Computed values

Within r2SCAN+rVV10, Hf2ZrTi2N5 in Imm2 is found to have a density of states within about 0.2 eV of the Fermi level of 0.349 states/eV per atom.
Within PBE, the (110) surface of cubic InBTeF4 in F-43m (film thickness 5.4 Å) (remark: doubtful: the cells may differ in a second way, such as a distortion that only some of them made, so their differences needn't come from the stated change) is found to have a surface energy of -0.33 J/m2.
orthorhombic tantalum oxide Ta2O5 in Pbam was studied in r2SCAN, where its lattice constant a equals 5.633 Å, its lattice constant b equals 12.04 Å, its lattice constant c equals 3.569 Å, its density equals 6.063 g/cm³, its mean distance to the nearest neighbour equals 1.863 Å and its mean distance from Ta to its 5 nearest neighbours equals 1.927 Å. Experiment gives Ta2O5 (rhombic) a density of 8.2 g/cm³.
The (101) surface of tetragonal Ag-Au compound AgAu in P4/mmm (film thickness 9.4 Å) was studied in PBEsol, where its surface energy equals 1.02 J/m2.
Within HSE06@PBE, tetragonal Mg2SiGeAs4 in I-4 is found to have a calculated band gap of 1.79 eV.
Within r2SCAN, the (111) surface of vacancy-ordered double perovskite ZrCs2I6 (film thickness 6.7 Å) is found to have an electron affinity of 3.66 eV.
K2TaNbO6 in Fm-3m was studied in PBEsol, where its mean electronic relative permittivity equals 5.986, its long-wavelength refractive index (mean over directions) equals 2.447 and its birefringence (extraordinary less ordinary index) equals 0.000. In the lab, KTa0.5Nb0.5O3 (alloy) shows a refractive index of 2.275 (film, at 488 nm).
The (110) surface of tetragonal WGeSi in I4mm (film thickness 4.6 Å) was studied in PBE, where its mean distance to the nearest neighbour equals 2.539 Å, its distance between the film's outermost nuclei equals 3.044 Å and its shortest distance between two atoms equals 2.485 Å.
Within PBEsol, zinc-site magnesium (Mg_{Zn}) in orthorhombic ZnCd2SeTe2 in Imm2 (site fraction 1/5) is found to have a lattice constant a of 4.399 Å, a lattice constant b of 4.423 Å, a lattice constant c of 18.71 Å, a mean distance from the doped site to its 4 nearest neighbours of 2.700 Å and a change in volume per atom of 1.052 %.
Within r2SCAN, a neutral niobium antisite on the hafnium site (Nb_{Hf}) in rhombohedral NbHfCN in R3m (28 atoms per supercell) is found to have a mean outward shift of the defect site's first shell of neighbours of 0.002 Å and a largest shift of a host atom of 0.031 Å.
HfSc2N3 in Immm was studied in PBEsol, where its density equals 7.678 g/cm³, its mean distance to the nearest neighbour equals 2.224 Å, its lattice constant a equals 3.166 Å, its lattice constant b equals 4.465 Å, its lattice constant c equals 9.499 Å and its mean distance from Hf to its 6 nearest neighbours equals 2.221 Å.
The (100) surface of orthorhombic Cu-Al compound CuAl5 in Cmmm (film thickness 5.9 Å) was studied in PBEsol, where its surface energy equals 1.16 J/m2.
tetragonal zirconium copper silicide ZrCuSi2 in P4/nmm was studied in r2SCAN, where its density of states within about 0.4 eV of the Fermi level equals 0.371 states/eV per atom.
A free-standing 2D crystal of monoclinic BiSb3Te6 in Pm (number of layers: 2) was studied in PBE+D3, where its calculated band gap equals 0.48 eV. In experiments on bulk BiSb3Te6 (alloy, R-3m), the band gap is 0.17 eV (FTIR absorption edge).
The (100) surface of orthorhombic platinum palladium silicide PtPdSi2 in Pmn21 (film thickness 7.1 Å) was studied in PBEsol, where its mean distance to the nearest neighbour equals 2.381 Å, its distance between the film's outermost nuclei equals 5.247 Å and its shortest distance between two atoms equals 2.347 Å.
Within PBE+D3(BJ), orthorhombic Sb2Se3 in Pnma is found to have a lattice constant a of 11.68 Å, a lattice constant b of 3.988 Å and a lattice constant c of 11.34 Å. Measurements on it find a = 11.741, b = 3.962, c = 11.585 Å (orthorhombic, 40 K, Pnma setting, powder XRD, on the paper's own axes).
monoclinic Ga4In2As5N in Cm was studied in PET-OMat-S (machine-learned potential) (remark: doubtful: the cell and its end members may not have kept one structure), where its energy of mixing from InGa2N3 and InGa2As3 in the Cmc21 structure equals 119.3 meV/atom.
Within EAM (force field), tetragonal Fe-Ni compound Fe4Ni in I4/m is found to have a shear modulus (Hill average) of 67.39 GPa, a Young's modulus (Hill average) of 177.6 GPa, an elastic constant C11 of 257.1 GPa, an elastic constant C12 of 90.05 GPa, an elastic constant C13 of 141.3 GPa and an elastic constant C33 of 200.6 GPa.
The (100) surface of CdSb2 in Pna21 (22.7 Å film) was studied in PBE, where its ionization potential equals 4.41 eV.
Within optB88-vdW, rhombohedral Lu-Sc-Pt-Bi compound LuScPt2Bi2 in R3m is found to have a density of states within about 0.4 eV of the Fermi level of 0.086 states/eV per atom.
Cobalt-site iron (Fe_{Co}) (site 4 of 9) in trigonal Co-Pd compound Co9Pd5 in P3m1 (with 3.7% iron) was studied in PBEsol, where its lattice constant a equals 2.604 Å, its lattice constant c equals 28.93 Å, its mean distance from the doped site to its 12 nearest neighbours equals 2.561 Å and its change in volume per atom equals 0.064 %.
Within PBEsol, L10 NiFe is found to have a volume of 10.8 Å³/atom. Experimentally, it has a volume of 11.49 Å³/atom (diffraction).
Within PBEsol, the (111) surface of fcc Ni (film thickness 4.0 Å) is found to have a surface energy of 2.27 J/m2. Experimentally, Ni (Fm-3m) has a mean surface energy of 2.3 J/m².
The (11-20) surface of trigonal titanium niobium aluminum carbide TiNbAlC in P-3m1 (film thickness 6.1 Å) was studied in r2SCAN, where its density of states within about 0.2 eV of the Fermi level equals 0.619 states/eV per atom.
Within r2SCAN, CdMgSSe in Pmm2 is found to have a lattice constant a of 4.174 Å, a lattice constant b of 4.193 Å and a lattice constant c of 5.871 Å.
Sulfur-site arsenic (As_{S}) (site 3 of 3) in trigonal niobium tin sulfide NbSn2S6 in P-3m1 (site fraction 1/24) was studied in PBE+D3(BJ), where its substitution energy equals 1.56 eV.
Within LDA, the (001) surface of tetragonal Sc-Zn compound ScZn2 in I41/amd (film thickness 11.8 Å) is found to have a work function of 3.62 eV.
The (0001) surface of β-Ge3N4 in P63/m (6.2 Å film) was studied in PBEsol (remark: doubtful), where its mean distance to the nearest neighbour equals 1.784 Å and its shortest distance between two atoms equals 1.733 Å.
Within r2SCAN, the (10-10) surface of trigonal HfTi2CN2 in P-3m1 (film thickness 8.0 Å) is found to have a mean distance to the nearest neighbour of 2.034 Å, a distance between the film's outermost nuclei of 6.766 Å and a shortest distance between two atoms of 1.955 Å.
Within vdW-DF-cx, the (11-20) surface of hexagonal titanium niobium aluminum carbide TiNb4AlC2 in P-6m2 (film thickness 4.6 Å) (remark: doubtful: it includes the strain energy of another functional's geometry) is found to have a surface energy of 2.95 J/m2.
The (110) surface of cubic aluminum nitride AlN in F-43m (film thickness 6.2 Å) was studied in RPBE, where its ionization potential equals 5.63 eV. Measurements on AlN (P63mc) find an ionisation energy of 9.5 eV (air-exposed epitaxial film, unchanged after sputter and anneal, synchrotron ARUPS).
hexagonal WNbS2Se2 in P-6m2 was studied in r2SCAN+rVV10, where its density of states within about 0.4 eV of the Fermi level equals 0.369 states/eV per atom.